[PET-MAD-S 1.6 (machine-learned potential)] ordered K₀.₅Li₂.₅H₂At (C222, No. 21): mean atomic volume = 17.6 Å3/atom
[DFT-r2SCAN] ordered Hf₀.₂₅Zr₀.₇₅B (Cm, No. 8): a-axis length = 7.092 Å, lattice constant b = 6.491 Å, unit cell dimension c = 4.983 Å, calculated density = 7.675 g/cm3, ⟨dNN⟩ = 2.219 Å, lattice angle β of the conventional cell = 110.8 degrees
[LDA+SOC] PdTe₂ (palladium ditelluride) (P-3m1, No. 164), uniaxial strain ε = -2% along [11-20]: average DOS within approximately ±0.2 eV of the Fermi level = 0.511 states/eV per atom, average band velocity magnitude at EF = 5.959 10⁵ m/s
[DFT-r2SCAN] Cu₂NiI₄ (I-42m, No. 121) (remark: doubtful: the run may have ended in a false, metastable or unconverged electronic or spin state): average DOS within approximately ±0.4 eV of the Fermi level = 0.539 states/eV per atom, maximum zone-centre vibrational frequency of the computational cell = 249.4 1/cm, maximum atom-resolved spin moment = 1.201 Bohr magnetons
[MACE-MPA-0 (machine-learned potential)] B11 TiAg, uniaxial strain ε = +2.4% along [110]: strain-induced change in total energy = 1.718 meV/atom, uniaxial normal stress (compression negative) = 1.370 GPa
[DD-RSH-CAM] SnI₂ (stannous iodide) (P3m1, No. 156), sheared by +2.25% between the [0001] and [1-100] axes: calculated min. direct gap = 2.621 eV [observed: SnI2 (layered 2H-PbI2 type (1T) monolayer, P-3m1): band gap 2.94 eV (monolayer, film, scanning tunnelling spectroscopy)]
[GFN1-xTB (tight binding)] ordered Ga₀.₂Al₀.₈P (I-4m2, No. 119) (remark: without LO-TO splitting): maximum zone-center phonon frequency (no LO-TO splitting) = 419 1/cm
[DFT-PBEsol] TaZr₃CN₃ (Pmm2, No. 25), fixed HfZr₃CN₃ cell: resistivity ρ at 300 K = 26.4 micro-ohm cm
[r²SCAN+SOC] Sn3C (Imm2): heat of formation = 0.56 eV atom⁻¹
[DFT-PBEsol] BaPb3O4 (I4mm), +1.5% uniaxial strain along [100], other dimensions held: strain-induced change in total energy = 1.620 meV/atom, uniaxial normal stress (compression negative) = 1.673 GPa
[DFT-r2SCAN] rocksalt gallium monotelluride (Fm-3m, No. 225), uniaxial strain ε = -3% along [111]: lowest zone-center optical phonon frequency (negative if imaginary) = 71.21 1/cm
[DFT-PBEsol] ScInY2N4 (C2/m): Debye temperature from elastic constants = 584.1 K
[DFT-HSE06] SrPdMg (P-6m2, No. 187): average DOS within approximately ±0.2 eV of the Fermi level = 0.373 states/eV per atom, average band velocity magnitude at EF = 7.829 10⁵ m/s
[DFT-PBEsol] NbNiCuAl (F-43m, No. 216): heat of formation = -0.29 eV atom⁻¹
[HSEsol] Hg₃SnSeTe₃ (P4/mmm, No. 123), fixed Pb₃SnSeTe₃ cell: calculated band-gap energy = 0.00 eV
[r²SCAN+D3(BJ)] In2AsP (Cm): excess enthalpy over a mechanical mixture of P63mc InP and P63mc InAs = 5.494 meV/atom
[LAK] Ta₃Ru (Fm-3m, No. 225): average DOS within approximately ±0.2 eV of the Fermi level = 0.664 states/eV per atom, average band velocity magnitude at EF = 4.637 10⁵ m/s
[DFT-HSE06] CuIn₃P₂Se₂ (P-4m2, No. 115) (remark: doubtful: it includes the strain energy of another functional's geometry): heat of formation = -0.46 eV atom⁻¹
[sX-LDA] GeSbSe₃ (R-3, No. 148), uniaxial strain ε = +0.5% along [1-100]: calculated band-gap energy = 0.36 eV
[HSE12] RbVCl6 (F-43m): calculated band-gap energy = 2.46 eV
[DFT-r2SCAN] Hf₅Pd (P4/mmm, No. 123): heat of formation = -0.21 eV atom⁻¹
[evGW0@PBEsol] B₄PBiSb₂ (R3m, No. 160): calculated min. direct gap = 0.824 eV
[DFT-r2SCAN] Ga₇AlN₅As₃ (P3m1, No. 156): average DOS within approximately ±0.4 eV of the Fermi level = 0.074 states/eV per atom, arithmetic mean of the Voigt and Reuss shear moduli = 60.29 GPa, modulus of elasticity (Hill average) = 155.2 GPa, C11 = 195.6 GPa, C12 = 93.25 GPa, C13 = 63.60 GPa
[AM05] Li₂BaCdSb₂ (C2/m, No. 12) (remark: doubtful: the cell is unstable against strain in DFT): bulk modulus B = 33 GPa